First-principles data

At the WC level, trigonal BaSi2 (P-3m1) (+1.5% biaxial strain in the (11-20) plane, other dimensions held) shows a mean density of states in a window of roughly ±0.2 eV centred on EF of 0.260 states/eV per atom and a mean Fermi speed of 5.866 10⁵ m/s.
According to DFT (LDA), Hf3S2Te4 (P3m1, no. 156) has a mean density of states in a window of roughly ±0.2 eV centred on EF of 0.204 states/eV per atom.
According to rev-vdW-DF2, Au2CoSn (F-43m, no. 216) has a mean density of states in a window of roughly ±0.2 eV centred on EF of 0.864 states/eV per atom, a mean Fermi speed of 3.513 10⁵ m/s, a spin polarisation of the electronic states near the Fermi level of -51.37 % and a maximum site-projected spin moment of 1.242 μB.
According to SCAN, WRu3 (Imm2, no. 44) has a mean density of states in a window of roughly ±0.2 eV centred on EF of 0.771 states/eV per atom and a mean Fermi speed of 4.982 10⁵ m/s.
At the DFT-r2SCAN level, Hf5Ta (P-62m, no. 189) shows a mean density of states in a window of roughly ±0.2 eV centred on EF of 1.058 states/eV per atom.
At the r2SCAN+rVV10 level, Li3Ag2Cu (Amm2, no. 38) (biaxially strained by -2% in the (001) plane) shows a mean density of states in a window of roughly ±0.2 eV centred on EF of 0.301 states/eV per atom, an E_strain of 3.603 meV per atom and a mean in-plane normal stress in the tension-positive convention of -1.833 GPa.
At the AM05 level, PbPtN (P4_2/mmc, no. 131) shows a mean density of states in a window of roughly ±0.2 eV centred on EF of 0.347 states/eV per atom.
At the DFT (LDA) level, Ni (Fm-3m, no. 225) (under uniaxial strain of +1.5% in the [111] direction) shows a mean density of states in a window of roughly ±0.2 eV centred on EF of 1.772 states/eV per atom, a mean Fermi speed of 2.697 10⁵ m/s, a spin polarisation of the electronic states near the Fermi level of -79.18 % and a maximum site-projected spin moment of 0.606 μB. In experiments on unstrained Ni (Fm-3m), the ordered moment is 0.6 μB (for Ni, reduced to saturation at 0 K).
At the OFR2 level, Mg2Sc2Hf (I4/mmm) (on the lattice of Mg2Sc2Ti) shows a mean density of states in a window of roughly ±0.2 eV centred on EF of 0.771 states/eV per atom.
According to DFT-r2SCAN, CoIr3 (Pm-3m, no. 221) (biaxially strained by -2.4% in the (001) plane) has a mean density of states in a window of roughly ±0.2 eV centred on EF of 1.336 states/eV per atom, a mean Fermi speed of 4.188 10⁵ m/s, an E_strain of 31.13 meV per atom and a mean in-plane normal stress in the tension-positive convention of -16.11 GPa.
At the SCAN level, ZrIrCuIn (F-43m) shows a mean density of states in a window of roughly ±0.2 eV centred on EF of 0.648 states/eV per atom and a mean Fermi speed of 4.038 10⁵ m/s.
At the DFT (LDA) level, TaCo2 (Fd-3m, no. 227) (NSP calculation) shows a mean density of states in a window of roughly ±0.2 eV centred on EF of 1.537 states/eV per atom.
At the mBEEF level, Pt4Ru5 (I4/mmm, no. 139) (remark: doubtful: the k-mesh, or the interpolation on it, may be too coarse) shows a mean density of states in a window of roughly ±0.2 eV centred on EF of 1.126 states/eV per atom.
According to DFT-PBEsol, Fe4Ni3Pt2 (Imm2) has a mean density of states in a window of roughly ±0.2 eV centred on EF of 1.000 states/eV per atom, a spin polarisation of the electronic states near the Fermi level of -60.48 % and a maximum site-projected spin moment of 2.771 μB.
According to r2SCAN+D3(BJ), Bi3Se4 (R-3m, no. 166) (under uniaxial strain of +2% in the [0001] direction) has a mean density of states in a window of roughly ±0.2 eV centred on EF of 0.380 states/eV per atom, an E_strain of 0.663 meV per atom and a uniaxial stress σ (positive in tension) of 0.411 GPa.
According to LAK, Al2Au2Sn (P3m1, no. 156) has a mean density of states in a window of roughly ±0.2 eV centred on EF of 0.355 states/eV per atom.
At the DFT-r2SCAN level, MnPtAu2 (P4/mmm, no. 123) (remark: not the ground state) shows a mean density of states in a window of roughly ±0.2 eV centred on EF of 0.178 states/eV per atom, a mean Fermi speed of 8.441 10⁵ m/s, a spin polarisation of the electronic states near the Fermi level of -4.04 %, a maximum site-projected spin moment of 4.448 μB and an orbital magnetic moment μL of the most magnetic species of 0.017 μB.
At the PBEsol+SOC level, Co2CuIn (P4/mmm, no. 123) shows a mean density of states in a window of roughly ±0.2 eV centred on EF of 1.513 states/eV per atom, a maximum site-projected spin moment of 1.404 μB and a maximum magnitude of the site-projected orbital moment of 0.114 μB.
According to AM05, Lu2ScInN (P4/mmm, no. 123) has a mean density of states in a window of roughly ±0.2 eV centred on EF of 0.402 states/eV per atom, a shear modulus (VRH average) of 82.86 GPa, an aggregate Young's modulus Y (VRH) of 197.4 GPa, an elastic constant C11 of 223.8 GPa, an elastic constant C12 of 42.33 GPa and an elastic constant C13 of 53.02 GPa.
At the HSE12s level, Ag2AuAl (P4/mmm, no. 123) shows a mean density of states in a window of roughly ±0.2 eV centred on EF of 0.267 states/eV per atom and a mean Fermi speed of 11.16 10⁵ m/s.
According to optPBE-vdW, Zr4AuIn3 (P4/mmm, no. 123) has a mean density of states in a window of roughly ±0.2 eV centred on EF of 0.688 states/eV per atom.
According to r2SCAN-L, Cu3Ni3Sn2 (Pm, no. 6) has a mean density of states in a window of roughly ±0.2 eV centred on EF of 0.484 states/eV per atom.
At the DFT-PBEsol level, MgZnSSe (P2/m, no. 10) shows a mean density of states in a window of roughly ±0.2 eV centred on EF of 0.177 states/eV per atom.
According to LAK, Lu2IrCo (P4/mmm, no. 123) (under 2.5 GPa) has a mean density of states in a window of roughly ±0.2 eV centred on EF of 0.338 states/eV per atom, a mean Fermi speed of 5.835 10⁵ m/s, a spin polarisation of the electronic states near the Fermi level of 2.87 % and a maximum site-projected spin moment of 1.419 μB.
At the vdW-DF-cx level, Al5N3As2 (I4/mmm, no. 139) shows a mean density of states in a window of roughly ±0.2 eV centred on EF of 0.141 states/eV per atom.
At the DFT-PBEsol level, HfPtNi2Al4 (R3m, no. 160) (with the lattice vectors of TiPtNi2Al4) shows a mean density of states in a window of roughly ±0.2 eV centred on EF of 0.504 states/eV per atom.
According to revTPSS, Ni2PdAgIn2 (Amm2, no. 38) has a mean density of states in a window of roughly ±0.2 eV centred on EF of 0.513 states/eV per atom.
According to TPSS, CsKAl2Pb2 (P4mm, no. 99) (with the lattice vectors of CsKIn2Pb2) has a mean density of states in a window of roughly ±0.2 eV centred on EF of 0.386 states/eV per atom.
At the DFT (LDA) level, CdGa2 (I4/mmm, no. 139) (with the lattice vectors of InGa2) shows a mean density of states in a window of roughly ±0.2 eV centred on EF of 0.388 states/eV per atom and a mean Fermi speed of 11.86 10⁵ m/s.
At the DFT-PBEsol level, FeTi2Ga2 (P4/mbm, no. 127) (biaxially strained by -3% in the (001) plane) shows a mean density of states in a window of roughly ±0.2 eV centred on EF of 0.623 states/eV per atom, a spin polarisation of the electronic states near the Fermi level of -1.61 %, a maximum site-projected spin moment of 1.467 μB and a mean in-plane normal stress in the tension-positive convention of -8.376 GPa.
At the vdW-DF-C09 level, SnZn4Se5 (I4/mmm, no. 139) shows a mean density of states in a window of roughly ±0.2 eV centred on EF of 0.182 states/eV per atom.
At the DFT-PBEsol level, VCu8 (I4/mmm, no. 139) (under uniaxial strain of +4.5% in the [001] direction) (remark: not the ground state) shows a mean density of states in a window of roughly ±0.2 eV centred on EF of 0.674 states/eV per atom, a spin polarisation of the electronic states near the Fermi level of 38.69 %, a maximum site-projected spin moment of 1.687 μB, an E_strain of 5.143 meV per atom and a uniaxial stress σ (positive in tension) of 3.726 GPa.